Calculated properties

Formula & Symmetry & System & Functional & Remark & Result & experimental value \\
\hline
LiPdGaCl6 & P-31c, #163 & - & PET-MAD-S 1.6 (machine-learned potential) & without LO-TO splitting & top zone-centre optical mode 293 cm-1 & - \\
GaTe & - & sheet, +3% uniaxial strain in its plane, at right angles to a shortest lattice vector & PBE+D3(BJ) & - & EA 3.92 eV & - \\
Fe2PtNi9 & P4/mmm, #123 & - & vdW-DF-C09 & - & magnetic moment 0.93 μ_B/atom & - \\
Ga2AlSb3 & P3m1, #156 & - & DFT-PBEsol & - & bulk elastic modulus 53 GPa & - \\
Hf2TiSiO8 & I-4m2, #119 & +2.4% shear strain between [110] and [001] & PET-OMAD-S (machine-learned potential) & - & E_strain 1.144 meV/atom; τ 1.383 GPa & - \\
TiFeTe4 & P2/m & -3% biaxial strain in the (100) plane & rVV10 & - & length of lattice vector a 6.686 angstrom; unit cell dimension b 3.728 angstrom; lattice constant c 6.259 angstrom; calculated density 6.537 g/cm³; mean NN distance 2.673 angstrom; distance from iron to the closest atom in its first coordination shell 2.636 angstrom & - \\
LiHTa2O6 & R3 & - & AM05 & - & harmonic average of the effective mass of holes over crystal directions 1.899 m_0 & - \\
InGa2N3 & P6_3mc, #186 & - & SevenNet-l3i5+D3(BJ) (machine-learned potential) & - & stiffness matrix element C44 59.99 GPa; Poisson's ratio (Voigt–Reuss–Hill average) 0.300; calculated Vickers hardness (empirical relation) 10.81 GPa; polycrystalline P-wave velocity 6.278 km/s; vt (polycrystal) 3.354 km/s; Debye temperature from elastic wave velocities 475.8 K & - \\
wurtzite aluminum nitride & - & +3% uniaxial strain along [11-20] & DFT-r2SCAN & - & atomic volume 10.5 Å³/atom & unstrained AlN (P63mc): volume 10.43 Å³/atom (diffraction) \\
FeNi3 & Pm-3m, #221 & on the lattice of FePd3 & DFT-r2SCAN & - & density of electronic states g(E) within roughly 0.2 eV on either side of the Fermi level 0.656 states/eV per atom; average Fermi velocity 3.418 10⁵ m/s; spin polarization near the Fermi level -48.88 %; largest single-site spin moment (m_max) 3.447 Bohr magnetons & unstrained FeNi3 (phase not stated): ordered moment 2.91 μB (for Fe) \\
anti-NiAs-type niobium mononitride & - & at 5 GPa & DFT-PBE & - & atomic volume 10.6 Å³/atom & NbN (P63/mmc) at ambient pressure: volume 10.55 Å³/atom (diffraction) \\
Ti2W2RuCu3 & I4mm & - & MACE-MPA-0 (machine-learned potential) & - & ΔHf 0.01 eV/atom & - \\